{"formula": "PtGe2", "sg": "Pnnm", "xc": "PBEsol", "density of states within about 0.4 eV of the Fermi level [states/eV per atom]": 0.353}
{"formula": "monoclinic Y2GeSiO7", "sg": "Cm", "xc": "SevenNet-0+D3(BJ) (machine-learned potential)", "shear modulus (Hill average) [GPa]": 47.68, "Young's modulus (Hill average) [GPa]": 127.4}
{"formula": "tetragonal ordered Hf0.25Zr0.75O2", "sg": "P-42m", "case": "(110) biaxial strain, ε = -3%", "xc": "r²SCAN+D3(BJ)", "static permittivity": 34.7}
{"formula": "trigonal MgGe2SnTe5", "sg": "P3m1", "xc": "rev-vdW-DF2", "volume [Å³/atom]": 28.5}
{"formula": "orthorhombic Mn2Sr3SbO8", "sg": "Pmm2", "xc": "PBE+U", "energy of formation [eV/atom]": -2.48}
{"formula": "tetragonal SnAlTe2", "sg": "P4/mmm", "case": "lattice fixed to that of InSnTe2", "xc": "r²SCAN", "lowest optical phonon at the zone centre (negative if imaginary) [cm⁻¹]": -89.56}
{"formula": "rhombohedral Al2YLaO6", "sg": "R32", "case": "uniaxial strain ∥ [0001]: +2%", "xc": "HSE06@PBE", "computed smallest direct gap [eV]": 6.529}
{"formula": "hexagonal SiC", "sg": "P-6m2", "case": "(0001) biaxial strain, ε = +3.6%", "xc": "HSE06@PBE", "computed band gap [eV]": 1.96, "measured": "unstrained SiC (phase not stated): band gap 2.86 eV (indirect)"}
{"formula": "trigonal Al2GaAs3", "sg": "P3m1", "case": "biaxially strained by +1.5% in the (0001) plane, cell otherwise fixed", "xc": "r²SCAN", "computed smallest direct gap [eV]": 1.311}
{"formula": "trigonal GaInScN3", "sg": "P3m1", "case": "(10-10) biaxial strain, ε = -0.8%", "xc": "HSE06", "computed smallest direct gap [eV]": 3.053}
{"formula": "trigonal Cu3Li3PAs", "sg": "P3m1", "xc": "PBEsol", "volume [Å³/atom]": 13.3}
{"formula": "NaNbS2", "sg": "P63/mmc", "case": "-3.6% biaxial strain in the (10-10) plane", "xc": "r²SCAN", "remark": "without LO-TO splitting", "top optical phonon [cm-1]": 431}
{"formula": "tetragonal PtSr2O2S2", "sg": "I4/mmm", "xc": "MACE-MPA-0 (machine-learned potential)", "remark": "without LO-TO splitting", "top optical phonon [cm-1]": 329}
{"formula": "Pd2AlSi2", "sg": "P-3m1", "case": "on the lattice of Co2AlSi2", "xc": "PBE", "density of states within about 0.2 eV of the Fermi level [states/eV per atom]": 0.243}
{"formula": "2H-WTe2", "xc": "rVV10", "volume [Å³/atom]": 26.6}
{"formula": "wurtzite GaAs", "sg": "P63mc", "xc": "PET-MAD-S 1.6 (machine-learned potential)", "volume [Å³/atom]": 22.8, "measured": "GaAs (F-43m): volume 22.59 Å³/atom (diffraction)"}
{"formula": "cubic CoMnS", "sg": "F-43m", "case": "under 1.5 GPa pressure", "xc": "PBEsol", "net moment [μB/atom]": 1.33}
{"formula": "ZrSnSe2Te2", "case": "sheet, +4.8% uniaxial strain along a shortest lattice vector", "xc": "PBEsol", "density of states within about 0.2 eV of the Fermi level [states/eV per atom]": 0.338, "uniaxial stress, positive in tension [N/m]": 2.231}
{"formula": "trigonal AlGa2PSb2", "sg": "P3m1", "case": "(0001) biaxial strain, ε = +0.75%", "xc": "PET-MAD-S 1.6 (machine-learned potential)", "volume [Å³/atom]": 26.5}
{"formula": "Ga3AlO6", "sg": "R3", "case": "+2% biaxial strain in the (0001) plane", "xc": "GFN1-xTB (tight binding)", "energy relative to the unstrained cell [meV/atom]": 7.492, "mean in-plane stress, positive in tension [GPa]": 5.659}
{"formula": "rhombohedral Mo3WTa3", "sg": "R3m", "case": "(0001) biaxial strain, ε = -2.25%", "xc": "PBEsol", "energy relative to the unstrained cell [meV/atom]": 18.87, "mean in-plane stress, positive in tension [GPa]": -8.108}
{"formula": "tetragonal HfTaN", "sg": "P4/nmm", "xc": "r²SCAN", "energy of formation [eV/atom]": -0.83}
{"formula": "rhombohedral NiRuFe2", "sg": "R-3m", "xc": "PBEsol", "computed band gap [eV]": 0.00}
{"formula": "orthorhombic AlGa2P3", "sg": "C222", "case": "(010) biaxial strain, ε = +3%", "xc": "PBE", "hole mass (harmonic mean over directions) [m_e]": 0.232, "energy relative to the unstrained cell [meV/atom]": 14.10, "mean in-plane stress, positive in tension [GPa]": 3.568}
{"formula": "NiI2", "case": "sheet", "xc": "PBE", "mean distance to the nearest neighbour [Å]": 2.742, "height between the outermost atoms [Å]": 3.016, "lattice constant a [Å]": 3.966, "mean distance from the Ni site to its 4 nearest neighbours [Å]": 2.742}
{"formula": "orthorhombic VWO4", "sg": "Pmn21", "xc": "rSCAN", "remark": "doubtful: it includes the strain energy of another functional's geometry", "energy of formation [eV/atom]": -2.41}
{"formula": "monoclinic Pd2GeBi", "sg": "Cm", "case": "under 5 GPa pressure", "xc": "PBE", "lattice constant a [Å]": 6.932, "lattice constant b [Å]": 8.389, "lattice constant c [Å]": 5.374, "density [g/cm³]": 11.04, "mean distance to the nearest neighbour [Å]": 2.698, "shortest distance from Ge to its first shell of neighbours [Å]": 2.627}
{"formula": "RuCuAl4", "sg": "P4/mmm", "case": "+1.5% biaxial strain in the (110) plane", "xc": "PBEsol", "density of states within about 0.2 eV of the Fermi level [states/eV per atom]": 0.360, "energy relative to the unstrained cell [meV/atom]": 4.435, "mean in-plane stress, positive in tension [GPa]": 2.986}
{"formula": "TaSiC2", "sg": "P63mc", "xc": "r²SCAN", "density of states within about 0.2 eV of the Fermi level [states/eV per atom]": 0.334}
{"formula": "zinc-blende SiGe", "sg": "F-43m", "xc": "LAK", "computed smallest direct gap [eV]": 2.248}
{"formula": "monoclinic Ag6STeI2", "sg": "C2", "case": "uniaxial strain ∥ [001]: -1.5%", "xc": "PBE", "longest distance from Ag to its first shell of neighbours [Å]": 3.041, "mean transverse strain [%]": 0.715}
{"formula": "monoclinic ScY3Si6N8O6", "sg": "Cm", "xc": "PBEsol", "lattice constant a [Å]": 10.63, "lattice constant b [Å]": 10.71, "lattice constant c [Å]": 4.843, "density [g/cm³]": 4.147, "mean distance to the nearest neighbour [Å]": 1.783, "β of the conventional cell [°]": 90.57}